DFT results

According to PBE, CdTiH₃F₃ (space group Pmmm) (remark: doubtful: it includes the strain energy of another functional's geometry) has a formation energy of -1.42 eV per atom.
At the GW (G₀W₀@PBE) level, Ga₂AsCl (space group Pmn2₁) shows a calculated band gap of 1.51 eV.
According to PBEsol, yttrium scandium indium nitride (YScInN₃) (space group Cmmm) has a formation energy of -1.22 eV per atom.
According to EAM (force field), the W-Mo compound WMo₂ (space group Fmmm) ((001) plane strained biaxially by -0.75%) has a lowest optical phonon at the zone centre (negative if imaginary) of 122.2 cm⁻¹.
According to HSE06@PBE, WSSe (space group R3m) (at 3 GPa) has a calculated smallest direct gap of 2.400 eV. In the lab, WSSe (alloy, P63/mmc) shows an optical gap of 1.77 eV (1 layer, micro-photoluminescence peak).
According to PBEsol, karrooite (magnesium dititanate) has a density of 3.671 g/cm³, a mean distance to the nearest neighbour of 1.887 Å, a lattice constant a of 3.728 Å, a lattice constant b of 9.715 Å, a lattice constant c of 9.992 Å and a mean distance from the Ti site to its 6 nearest neighbours of 1.973 Å. Experiment gives it a density of 3.66 g/cm³ and a = 3.739, b = 9.719, c = 10.016 Å (powder XRD, on the paper's own axes).
According to PBE, yttrium scandium indium nitride (YSc₂InN₄) (space group I4̄m2) has a hole mass (harmonic mean over directions) of 0.409 m_e.
According to PBE, ordered BaZr₀.₅Ti₀.₅O₃ (space group P4mm) has a formation energy of -3.17 eV per atom.
According to PBE, the Ag-Cu-Ni-Sn compound AgCuNiSn (space group Pmm2) (uniaxial strain ∥ [001]: +1.5%) has a lattice constant a of 4.443 Å, a lattice constant b of 5.444 Å, a lattice constant c of 5.190 Å, a density of 9.228 g/cm³, a mean distance to the nearest neighbour of 2.686 Å and a shortest distance from Cu to its first shell of neighbours of 2.707 Å.
According to LAK, GaPNSb (space group P3m1) (constrained to the GaBNSb lattice) has a density of states within about 0.2 eV of the Fermi level of 0.254 states/eV per atom and a mean Fermi velocity of 5.676 10⁵ m/s.
According to PBEsol, PrAu2Al2 (space group P4/nmm) (-0.75% biaxial strain in the (110) plane) has a largest spin moment on one atom of 2.018 μB and a mean in-plane stress, positive in tension of -1.352 GPa.
At the r2SCAN+D3(BJ) level, hafnium zirconium sulfide (Hf₂ZrS₆) (space group P3̄m1) shows a volume of 22.5 Å³ per atom.
According to PBEsol, Pb₆S₅Se (space group C2/m) (at a pressure of 8 GPa) has a volume of 23.4 Å³ per atom.
At the r2SCAN level, sodium manganese rhodium fluoride (NaMnRhF₆) (space group P4₂nm) shows a largest spin moment on one atom of 4.590 μB.
According to PBEsol, LiBiO3 (space group R-3c) has a calculated band gap of 0.68 eV. Measurements on LiBiO3 (Pccn) find a band gap of 1.63 eV.
At the EAM (force field) level, γ-TiAl (space group P4/mmm) shows a lowest optical phonon at the zone centre (negative if imaginary) of 272.4 cm⁻¹.